Calculated properties

cubic KNaTe in #216 by DFT-LDA => mixing energy relative to K2Te and Na2Te in the Fm-3m structure 36.76 meV atom⁻¹
AlB2-type ZrB2 in P6/mmm, neutral N interstitial, 24-atom cell by GGA-PBEsol => density of states within about 0.4 eV of the Fermi energy 0.171 states/eV per atom
orthorhombic TaNb2N3 in #38, neutral Ta vacancy, supercell size: 30 atoms, reference: pure elements by GGA-PBE (remark: doubtful: it includes the strain energy of another functional's geometry) => ΔE_f 3.1 eV
tetragonal InP in #129, two-dimensional structure, 4 ML by PBE+D3(BJ) => work function φ 5.6 eV [lab value: InP (zincblende, F-43m): work function = 4.65 eV (5e+15 carriers per cm³, 300 K, n-type, photoemission)]
rhombohedral ordered PbS0.5Se0.5 in #166, neutral S on the Se site, supercell size: 28 atoms, reference: pure elements by GGA-PBE => ΔE_f 0.0 eV
trigonal ZrPtS2Se2 in #156 by rev-vdW-DF2 => density of states within about 0.4 eV of the Fermi energy 0.142 states/eV per atom
rhombohedral InSe by PBE+D3(BJ) => hole eff. mass (directional harmonic avg.) 0.104 m_0 [lab value: hole mass = 0.73 m_e (3-layer polytype, in the basal plane, photoluminescence of acceptor levels)]
Bi, thin film exposing the (11-20) face, around 9 Å in thickness by GGA-PBEsol => work function φ 4.0 eV
trigonal In3Al3P3Sb2As (10-10) surface in #157, film thickness 6.3 Å by GGA-PBE => γ_surf 0.4 J m-2
orthorhombic ordered Ta0.5Nb0.5N (100) surface in #44, film thickness 7.3 Å by GGA-PBEsol => work function φ 4.3 eV
orthorhombic ordered Sn0.5Ge0.5 (100) surface in #25, slab thickness 11.0 Å, H-passivated by GGA-PBE => ionization potential (IP) 4.5 eV
Nb2CN in Pmmn, (001) surface, 12.5 Å film by GGA-PBE => work function φ 3.2 eV
monoclinic TaNbW2As8 in #8 by r²SCAN => ΔH_f -0.3 eV/atom
tetragonal Al3Sb2P (100) surface in #119, film thickness 8.5 Å by PET-OMAD-S (machine-learned potential) => γ_surf 0.7 J m-2
trigonal Sc9B3In2Sn in #164 by r²SCAN (remark: doubtful) => density of states within about 0.4 eV of the Fermi energy 0.535 states/eV per atom
HfPt3S3Te4Se, two-dimensional structure by WC (remark: doubtful: it includes the strain energy of another functional's geometry) => enthalpy of mixing from the two-dimensional end members HfPt3S3Se5 and HfPt3S3Te5 of the same structure type 9.333 meV atom⁻¹
Ga3PAs2 in P63mc by r²SCAN (remark: doubtful: it includes the strain energy of another functional's geometry) => ΔH_f -0.5 eV/atom
GaTe, neutral Te vacancy in a sheet, 36 atoms per supercell by GGA-PBE (remark: doubtful) => electron affinity (EA) 4.5 eV
trigonal HfZrTiN3 in #156, As-for-N substitution (next to 3 Hf and 3 Zr), 1 of 12 replaced by GGA-PBEsol (remark: doubtful: it includes the strain energy of another functional's geometry) => energy of substitution 5.9 eV
TaMoSe4, neutral Mo vacancy in a sheet, supercell size: 36 atoms, reference: pure elements by r²SCAN (remark: doubtful: it includes the strain energy of another functional's geometry) => ΔE_f 4.6 eV
Cd5ZnS5Se in P2, Sb substituting for S (site 2 of 3), 1 in 10 by PBE+D3(BJ) (remark: doubtful) => net magnetic moment of the simulation cell (spin only) 0.333 Bohr magnetons, maximum local spin moment 0.203 Bohr magnetons
rhombohedral GaBSb2 in #160, neutral Sb on the B site, 28 atoms per supercell by GGA-PBEsol => average outward relaxation of the first-neighbor shell around the defect 0.496 Å, maximum host-atom displacement 0.581 Å
hexagonal CoCu in #187 by GGA-PBE => density of states within about 0.2 eV of the Fermi energy 0.979 states/eV per atom, Fermi-surface average of v_F 3.223 10⁵ m/s, spin polarization P close to the Fermi level -66.10 %, maximum local spin moment 1.613 Bohr magnetons
PbSn3O4 in Amm2, sheet, 1 layer by DFT-LDA (remark: doubtful) => CBM effective mass 1.39 m_0
monoclinic TaNbO5 (010) surface in #8, film thickness 3.9 Å by GGA-PBE => electron affinity (EA) 4.0 eV
Ag, thin film exposing the (001) face, thickness ≈ 10 Å, In substituted for the outermost Ag by WC => density of states within about 0.2 eV of the Fermi energy 0.412 states/eV per atom
tetragonal MoAs in #109 by PET-OMat-S (machine-learned potential) => average volume per atom 16 Å³ per atom
orthorhombic HfPtSi2 (010) surface in #31, film thickness 22.8 Å by GGA-PBEsol => γ_surf 2.0 J m-2
orthorhombic Pb2Ti2O5S in #38 by HSEsol => calculated VBM–CBM gap 2.7 eV
marcasite-type FeSe2, neutral Fe vacancy, supercell size: 24 atoms, chemical potential limit: Fe-rich by GGA-PBE (remark: doubtful) => ΔE_f 1.8 eV
orthorhombic PdSn4 (110) surface in #68, film thickness 8.6 Å by r²SCAN => work function φ 4.3 eV
monoclinic ordered SiAs0.5P0.5 in #8, two-dimensional structure, 2 ML by HSE06@PBE => calculated lowest direct band-gap energy E_dir 1.767 eV